Simulation summary

formula	symmetry	case	theory	remark	result	measured
O3-ScNaO₂	-	-	GGA-PBEsol	-	length of lattice vector a 3.146 Å; cell parameter along the c axis 16.23 Å	a = 3.166, c = 16.27 Å (diffraction)
Pb₃C₂Ge	P3m1	neutral missing Ge atom (v_Ge), simulation box of 24 atoms	GGA-PBE	-	mean radial displacement of the defect's first coordination shell (positive outward) -0.334 Å; maximum atomic displacement in the host lattice 0.721 Å	-
tetragonal diplatinum silicide(1 0 0) surface	-	film thickness 9.8 Å	GGA-PBEsol	-	nearest-neighbor distance averaged over all atoms 2.434 Å; film thickness (nucleus to nucleus) 8.000 Å; minimum atomic pair distance r_min 2.403 Å	-
Al₂Mg	Fd3̄m	neutral missing Al atom (v_Al), Mg-rich environment, 48 atoms per supercell	GGA-PBE	doubtful: it includes the strain energy of another functional's geometry	ΔEf 0.6 eV	-
SnPbS₂(112̄0) surface	R3̄m	film thickness 8.4 Å	HSEsol	-	theoretical bandgap 1.7 eV	bulk SnPbS2 (Pnma): optical gap 1.05 eV
ZnSiN2	P3m1	(11-20) surface, 6.1 Å film	optB88-vdW	-	specific surface energy 1.2 J/m2	-
AlGa₄As₄Sb(1 0 0) surface	Imm2	film thickness 4.1 Å	PET-OMat-S (machine-learned potential)	-	specific surface energy 0.4 J/m2	-
Mg5ZnSi2O10	C2/m	-	SevenNet-l3i5 (machine-learned potential)	doubtful: the cell and its end members may not have kept one structure	enthalpy of mixing ΔH_mix from the P4/nmm end members Zn₃SiO₅ and Mg₃SiO₅ -0.293 meV per atom	-
silicon-I(1 1 0) surface	-	3.8-Å-thick slab passivated with hydrogen	optB88-vdW	-	electron affinity 3.1 eV	-
Mo₅W₂	-	(0001) thin film, ≈13-Å-thick layer, film plane {111} in the underlying cubic frame, outermost Mo exchanged for Ta	GGA-PBEsol	-	WF 3.7 eV	-
Al₂Mo₃TiC₂	P3m1	neutral missing Ti atom (v_Ti), 32-atom cell, chemical potentials of the pure elements	PET-OMat-S (machine-learned potential)	-	ΔEf 4.0 eV	-
Ni₄Pd(1 0 0) surface	C2/m	film thickness 7.2 Å	GGA-PBEsol	-	WF 4.9 eV	-
rock-salt SnSe	Fm-3m	(001) surface, 12.0 Å film	HSE	-	ionization potential (IP) 4.5 eV	SnSe (orthorhombic (GeS-type, Pnma)): ionisation energy 4.92 eV ((100) face, XPS secondary cut-off)
hafnium mononitride	P6₃mc	-	GGA-PBE	-	density of states within about 0.2 eV of the Fermi energy 0.669 states/eV per atom; average vF 4.272 10⁵ m/s	-
magnesium telluride(101̄0) surface	P6₃mc	film thickness 3.9 Å	LAK	doubtful: it includes the strain energy of another functional's geometry	specific surface energy 0.3 J/m2	-
GaInNSb(112̄0) surface	P3m1	film thickness 3.9 Å	PET-OMat-S (machine-learned potential)	-	specific surface energy 0.1 J/m2	-